compound; space group; method; remark; result; expt.
alpha-LiAlSi₂O₆; -; revPBE; -; "lattice parameter a 9.708 Å; cell parameter along the b axis 8.544 Å; c 5.307 Å; lattice parameter β 110.77 deg"; a = 9.466, b = 8.394, c = 5.22 Å (295 K, synchrotron powder XRD, on the paper's own axes)
Ni2Mo3O8; P63mc; BEEF-vdW; -; "lattice parameter a 5.801 Å; c 10.036 Å"; a = 5.747, c = 9.863 Å (15 K, neutron powder diffraction)
LuNi; Pnma; PBEsol; -; "lattice parameter a 6.821 Å; cell parameter along the b axis 4.006 Å; c 5.255 Å"; -
cesium tellurium iodide; Fm3̄m; LDA; -; lattice parameter a 11.341 Å; a = 11.72 Å (cubic)
alpha-KHF2; I4/mcm; SCAN; -; "lattice parameter a 5.580 Å; c 6.681 Å"; a = 5.681, c = 6.824 Å (tetragonal)
L21 Ni₂VGa; -; rev-vdW-DF2; -; lattice parameter a 5.768 Å; a = 5.806 Å (diffraction)
tetragonal CsO2; I4/mmm; r2SCAN; -; "lattice parameter a 4.407 Å; c 7.387 Å"; a = 6.28 Å (C11, face-centred tetragonal cell)
Cs4Ge(P2Se6)2; Pca21; PBE; it relaxed far from the starting structure; "lattice parameter a 15.415 Å; c 25.432 Å"; a = 14.327, b = 7.62, c = 24.63 Å (293 K, diffraction, on the paper's own axes)
hcp Re; P63/mmc; r2SCAN; -; "lattice parameter a 2.758 Å; c 4.462 Å"; a = 2.76, c = 4.46 Å (hexagonal)
lanthanum oxytelluride; I4/mmm; revTPSS; -; "lattice parameter a 4.124 Å; c 13.035 Å"; a = 4.12, c = 13.1 Å (tetragonal)
NbF5; C2/m; PBE; it relaxed far from the starting structure; "lattice parameter a 10.482 Å; cell parameter along the b axis 15.289 Å; c 5.955 Å; lattice parameter β 90.67 deg"; a = 9.486, b = 14.297, c = 4.989 Å (single crystal, 100 K, single-crystal XRD, on the paper's own axes)
EuGa₂Se₄; Fddd; PBE0; -; "lattice parameter a 12.821 Å; cell parameter along the b axis 21.492 Å; c 21.881 Å"; a = 12.736, b = 21.336, c = 21.579 Å (diffraction, on the paper's own axes)